Simulation summary

With r2SCAN, we obtain for KScPb [F-43m] a formation energy per atom of 0.05 eV per atom.
Calculations on TiSi [Cmcm] with r2SCAN yield a formation energy per atom of -0.79 eV per atom. In the lab, TiSi (Pnma) shows a formation enthalpy of -143 kJ/mol (mass spectrometry).